{"compound": "trigonal K2PtC2", "space_group": "P-3m1, #164", "system": "-2% biaxial strain parallel to (0001)", "method": "DFT (PBEsol)", "calculated energy gap [eV]": 0.9}
{"compound": "tetragonal ordered Hf0.25Ti0.75O2", "space_group": "P-4m2, #115", "method": "GW (G₀W₀@PBE)", "calculated energy gap [eV]": 3.7}
{"compound": "MoSSe", "space_group": "P-3m1", "system": "+4.5% uniaxial strain along [0001]", "method": "GFN1-xTB (tight binding)", "remark": "doubtful: it relaxed to a cell whose proportions differ from the given one's by over 8%", "calculated energy gap [eV]": 1.1, "expt.": "MoSSe (P3m1): optical gap = 1.78 eV (film, 1 layer, 0 K, photoluminescence of the neutral exciton)"}
{"compound": "Mo2AlNi", "space_group": "Pmm2", "system": "at 8 GPa", "method": "DFT-LDA", "calculated energy gap [eV]": 0.0}
{"compound": "YCuOS", "space_group": "Pmm2", "system": "+2.4% biaxial strain in the (001) plane, other dimensions held", "method": "r2SCAN meta-GGA", "calculated energy gap [eV]": 0.2}
{"compound": "rhombohedral ordered GaP0.6As0.4", "space_group": "R3m, #160", "system": "cell parameters taken from In5P3As2", "method": "DFT (PBE)", "calculated energy gap [eV]": 0.0, "expt.": "unstrained GaP0.6As0.4 (alloy, F-43m): band gap = 2.1 eV (300 K)"}
{"compound": "rhombohedral In4NP3", "space_group": "R3m, #160", "system": "-2% [1-100] uniaxial strain", "method": "HSE06 hybrid DFT", "remark": "doubtful: the step to a band edge, which was taken from another method's bands, may not hold here", "calculated energy gap [eV]": 0.0}
{"compound": "SrCaZr2O6", "space_group": "Imm2", "system": "at 15 GPa", "method": "PBE0@PBE", "calculated energy gap [eV]": 6.5}
{"compound": "cubic TiNbCu4", "space_group": "F-43m, #216", "method": "DFT (PBE)", "calculated energy gap [eV]": 0.0}
{"compound": "monoclinic nickel diiodide", "space_group": "C2/m, #12", "method": "r²SCANh", "remark": "doubtful: the k-points may have missed a band edge, or a crossing of bands", "calculated energy gap [eV]": 2.1, "expt.": "band gap = 1.6 eV (single crystal, 2 K, optical absorption edge)"}
{"compound": "monoclinic ordered Ga0.5Al0.5N", "space_group": "Cm, #8", "method": "r2SCAN meta-GGA", "calculated energy gap [eV]": 3.5}
{"compound": "tetragonal ordered Ge0.5Si0.5C", "space_group": "P-4m2, #115", "system": "-2.25% (001) biaxial strain, out-of-plane dimension fixed", "method": "HSE06@PBE", "calculated energy gap [eV]": 2.2}
{"compound": "orthorhombic W2MoO9", "space_group": "Cmmm, #65", "system": "-1.5% biaxial strain parallel to (010)", "method": "HSE06@PBE", "calculated energy gap [eV]": 1.9}
{"compound": "MnP-type PdGe", "space_group": "Pnma", "system": "-2.25% uniaxial strain along [001], other dimensions held", "method": "r²SCAN+rVV10", "calculated energy gap [eV]": 0.0}
{"compound": "trigonal In2BAs3", "space_group": "P3m1, #156", "method": "r2SCAN meta-GGA", "calculated energy gap [eV]": 0.0}
{"compound": "hexagonal KSrCO3F", "space_group": "P-6m2, #187", "method": "HSE06@PBE", "calculated energy gap [eV]": 5.9, "expt.": "optical gap = 6.36 eV (single crystal, UV transmission cut-off wavelength)"}